r2SCAN meta-GGA predicts that Al6P3As2Sb (space group Cm) has a theoretical direct band gap of 1.138 eV.

DFT-LDA predicts that TiTaO4 (space group P-42_1m) (-2.25% isotropic strain within the (001) plane) has an average DOS within approximately ±0.4 eV of the Fermi level of 0.527 states/eV per atom, a spin polarization near the Fermi level of 50.23 % and a largest local magnetic moment (spin contribution) of 0.700 μ_B.

PBEsol+D3(BJ) predicts that Zn4SnSiO8 (space group I-4) (-1% biaxial strain in the (110) plane) has a theoretical direct band gap of 1.912 eV.

HSE06 hybrid DFT predicts that 8H-SiC (space group P63mc) (-0.75% uniaxial strain along [11-20]) has a theoretical direct band gap of 3.830 eV. When unstrained SiC (cubic, F-43m) is measured, the smallest direct gap is 6.0 eV (300 K).

PBE+D3(BJ) gives SnO2 (space group P-3m1) a frequency of the lowest Γ-point optical mode (negative values denote imaginary frequencies) of 389.9 cm⁻¹ and an ε_∞ (isotropic average) of 4.055. In the lab, SnO2 (rutile, P42/mnm) shows an electronic permittivity of 4.

GGA-PBE predicts that rock-salt YbSe has a CBM effective mass of 0.34 m_0.

MACE-MPA-0+D3(BJ) (machine-learned potential) gives ordered GaSe0.75S0.25 (space group P3m1) a ΔH_f of -0.63 eV atom⁻¹.

MACE-MPA-0 (machine-learned potential) predicts that K2TaNbO6 (space group P4/mmm) has a Debye characteristic temperature from elastic data of 609.0 K.

r2SCAN+D3(BJ)-ATM gives Hf2SnSiO8 (space group I-4m2) (+4.5% biaxial strain in the (100) plane, other dimensions held) a theoretical electronic band gap of 3.27 eV.

revPBE predicts that HfSiSe (space group P4/nmm) has a theoretical electronic band gap of 0.00 eV.

HSE06 hybrid DFT predicts that MgCdPI (space group P3m1) (-0.5% isotropic strain within the (0001) plane) has a theoretical electronic band gap of 1.17 eV.

GGA-PBE predicts that hexagonal NiS (remark: without LO-TO splitting) has a highest phonon wavenumber at q = 0 (without LO–TO splitting) of 273 cm⁻¹. When NiS (R3m) is measured, the highest zone-centre phonon is 370 cm⁻¹ (Raman).